According to r2SCAN, cubic intermetallic LiPtBi [F4̄3m] has a V/N of 21.1 A^3/atom.
According to r2SCAN+U, tetragonal tantalum vanadium oxide (TaVO₄) [I4₁md] has a V/N of 11.1 A^3/atom.
According to r2SCAN, orthorhombic calcium lutetium oxide (CaLu₂O₄) [Pnma] has a V/N of 13.1 A^3/atom. In the lab, it shows a volume of 13.29 Å³/atom (diffraction).
According to r2SCAN, V2MnSi6 [C222] has a V/N of 12.1 A^3/atom.
At the r2SCAN level, scheelite-type potassium perruthenate shows a V/N of 16.8 A^3/atom. Measurements on it find a volume of 17.03 Å³/atom (diffraction).
According to r2SCAN+rVV10, rhombohedral potassium indium oxide (KInO₂) [R3̄m] has a V/N of 14.3 A^3/atom.
At the r2SCAN+rVV10 level, orthorhombic scandium indium telluride (ScInTe₃) [Cmc2₁] shows a V/N of 33.0 A^3/atom.
According to r2SCAN, rhombohedral strontium ruthenium oxide (Sr₃RuO₆) [R3̄] has a V/N of 15.8 A^3/atom.
According to r2SCAN+rVV10, tetragonal H8 Li3 N4 Na1 [I4̄] has a V/N of 8.7 A^3/atom.
At the r2SCAN level, orthorhombic manganese boride (Mn₂B₃) [Cmcm] shows a V/N of 8.2 A^3/atom.
At the r2SCAN level, Fe3Co7 [P4/mmm] shows a V/N of 11.2 A^3/atom.
At the r2SCAN level, Sc4Pd7Ge6 [Im-3m] shows a V/N of 16.6 A^3/atom.
According to r2SCAN, monoclinic Pb1 Pr2 S8 Si2 [Cc] has a V/N of 24.5 A^3/atom.
At the r2SCAN level, triclinic lanthanum iridium oxide (LaIrO₅) [P1̄] shows a V/N of 14.7 A^3/atom.
According to r2SCAN+rVV10, As2TeS2 [C2/m] has a V/N of 24.7 A^3/atom.
According to r2SCAN, LaGe [Pnma] has a V/N of 27.0 A^3/atom. Experimentally, LaGe (Cmcm) has a volume of 26.46 Å³/atom (diffraction).
At the r2SCAN level, orthorhombic strontium hydroxyfluoride [Pmn2₁] shows a V/N of 14.6 A^3/atom.
According to r2SCAN, L1₁-ordered PtCu has a V/N of 13.6 A^3/atom.
At the r2SCAN level, hexagonal manganese rhodium carbide (Mn₂RhC) [P6₃/mmc] shows a V/N of 11.2 A^3/atom.
At the r2SCAN+rVV10 level, tetragonal silver magnesium aluminum telluride (AgMg₂AlTe₄) [I4̄2m] shows a V/N of 31.8 A^3/atom.
According to r2SCAN, orthorhombic intermetallic Sc₂ZrCo [Pnma] has a V/N of 20.2 A^3/atom.
According to r2SCAN, orthorhombic intermetallic Hf₂Al₃ [Fdd2] has a V/N of 17.9 A^3/atom.
At the r2SCAN+U level, monoclinic aluminum vanadium oxide (Al₂VO₅) [C2/c] shows a V/N of 11.1 A^3/atom.
At the r2SCAN+rVV10 level, orthorhombic lithium magnesium hydride (Li₂MgH₄) [Pbam] shows a V/N of 9.3 A^3/atom.
At the PBEsol level, tetragonal intermetallic Mn₂RhPb [I4̄m2] shows a V/N of 15.4 A^3/atom.
At the r2SCAN level, tetragonal scandium hafnium nitride (Sc₄HfN₄) [I4/m] shows a V/N of 12.8 A^3/atom.
At the r2SCAN+rVV10 level, rhombohedral lithium hafnium selenide (Li₅Hf₃Se₈) [R3̄m] shows a V/N of 19.8 A^3/atom.
At the r2SCAN level, monoclinic intermetallic Sr₂AuPb₂ [C2/m] shows a V/N of 31.2 A^3/atom.
According to r2SCAN+U, ZnV3O7 [Pnma] has a V/N of 12.2 A^3/atom.
According to r2SCAN, tetragonal scandium cadmium hydride (Sc₂CdH₂) [I4/mmm] has a V/N of 13.9 A^3/atom.
According to r2SCAN, rhombohedral lanthanum iron boride (LaFe₁₂B₆) [R3̄m] has a V/N of 10.7 A^3/atom.
At the r2SCAN+rVV10 level, MgO [Fm-3m] shows a V/N of 9.2 A^3/atom. In experiments on it, the volume is 9.35 Å³/atom (300 K, diffraction).